First-principles data

formula  symmetry  system  method  remark  result  lab value
Al5 As2 P1 Sb2  No. 160  neutral Cu interstitial, 40-atom cell, from the pure elements  HSE06 hybrid DFT  doubtful: it includes the strain energy of another functional's geometry  formation energy 1.6 eV  -
TeO3  R-3c  Re substituting for Te, 1 in 8  r2SCAN+D3(BJ)-ATM  -  calculated widest gap near the Fermi level 2.198 eV; calculated gap between filled and empty levels 0.000 eV  undoped TeO3 (VF3-type rhombohedral (phase I, beta-TeO3), R-3c): band gap 3.25 eV (powder)
Hg1 In1 P1 S1  No. 8  -  HSE06 hybrid DFT  -  lattice constant a 4.174 Å; lattice constant c 20.53 Å; density 6.087 g/cm³; mean distance to the nearest neighbour 2.496 Å; mean distance from Hg to its 4 nearest neighbours 2.594 Å  -
Co8 Pd1 S8  No. 139  Sn at the Co position, 1 in 16  MACE-MPA-0 (machine-learned potential)  -  substitution energy 2.2 eV  -
(101)-oriented Ba1 In2 Te4 surface  No. 125  5.4 Å film  HSE06 hybrid DFT  -  ionization energy 5.6 eV  -
(100)-oriented C1 P1 Ru2 Y1 surface  No. 63  7.5 Å film  HSE03  -  density of states within about 0.2 eV of the Fermi level 0.567 states/eV per atom  -
Ba2 Bi1 O6 Ta1  No. 148  Mo at the Bi position, 1 in 4  r2SCAN+D3(BJ)-ATM  -  calculated widest gap near the Fermi level 1.858 eV; calculated gap between filled and empty levels 1.858 eV  Ba2 Bi1 O6 Ta1 (R-3): band gap 3.2 eV (film, 40 nm, optical absorption)
Mg2 S1 Se5 Zn4  No. 156  neutral missing Mg atom (site 1 of 2), 48-atom cell, from the pure elements  r2SCAN+D3(BJ)  -  formation energy 5.2 eV  -
yttrium hexaboride (YB6)  No. 221  Pt at the Y position, 1 in 4  optB88-vdW  doubtful: it includes the strain energy of another functional's geometry  substitution energy 4.6 eV  -
Ca1 O4 Ti2  No. 63  P at the O position (next to 2 Ca and 3 Ti), 1 in 24  r2SCAN meta-GGA  -  substitution energy 6.8 eV  -
wolframite-type NiMoO4  P2/c  (001) surface, 7.3 Å film  HSE06 hybrid DFT  not the ground state  electron affinity 5.0 eV  -
(110)-oriented Se4 V3 surface  No. 12  16.0 Å film  PBEsol+DMFT  not the ground state  largest lasting moment of a d shell in the paramagnet 2.312 μB; largest instantaneous moment of a d shell 2.691 μB  -
Sc4Pt2PdCu  R-3m  Ag substituting for Pt, 1 in 8  r2SCAN+rVV10+SOC  doubtful: it includes the strain energy of another functional's geometry  substitution energy 2.2 eV  -
(110)-oriented Mg1 Rh1 Zn1 Zr1 surface  No. 216  9.1 Å film  r2SCAN+rVV10  -  work function 3.9 eV  -
La2O  P4/mmm  neutral La vacancy (14-fold site), 24-atom cell  DFT (PBEsol)  -  density of states within about 0.4 eV of the Fermi level 0.901 states/eV per atom  -
As1 Bi1 Nb2 Sc2  No. 63  -  r2SCAN-L  doubtful: it includes the strain energy of another functional's geometry  formation energy -0.6 eV per atom  -